Computed values

As2Se3 [P21/c] by PBE+D3(BJ) -> formation energy -0.09 eV per atom; vs lab value: formation enthalpy -85.9 kJ/mol (at 298 K, by fluorine combustion calorimetry)
Nb3W2C2N3 [P3m1] by SevenNet-l3i5 (machine-learned potential) -> formation energy -0.45 eV per atom
La2YH6F3 [R-3m] by GGA-PBEsol -> formation energy -1.66 eV per atom
BaSrZr2O6 [I4mm] by MACE-MPA-0+D3(BJ) (machine-learned potential) -> formation energy -3.45 eV per atom
Hf2ZrSeS5, sheet by GGA-PBEsol -> formation energy -1.54 eV per atom
Fe3NiAu4 [P2/m] by GGA-PBEsol (remark: doubtful: it includes the strain energy of another functional's geometry) -> formation energy 0.20 eV per atom
WMoSe4 [Pm] by PBE+D3(BJ) -> formation energy -0.62 eV per atom
MgInAl2Si2 [Pmn21] by GGA-PBE (remark: doubtful: it includes the strain energy of another functional's geometry) -> formation energy 0.11 eV per atom
hexagonal nickel selenide by PET-OMat-S (machine-learned potential) -> formation energy -0.23 eV per atom; vs lab value: NiSe (phase not stated): formation enthalpy -14.1 kcal/mol (298 K)
Al2Ga6PAs7 [Cm] by r²SCAN -> formation energy -0.50 eV per atom
Cu6BrCl5 [P31m] by GGA-PBE -> formation energy -0.39 eV per atom
ordered Cd0.25Mg0.75Te [Pm] by PET-OMAD-S (machine-learned potential) -> formation energy -0.71 eV per atom
Ti3NbCN3 [Cm] by r²SCAN (remark: doubtful: it includes the strain energy of another functional's geometry) -> formation energy -1.58 eV per atom
TlGaSeTe [Fmmm] by GGA-PBEsol -> formation energy -0.42 eV per atom
ordered AlAs0.25P0.75 [P-43m] by r²SCAN -> formation energy -0.72 eV per atom
HfMoN2 [P-6m2] by r²SCAN -> formation energy -0.95 eV per atom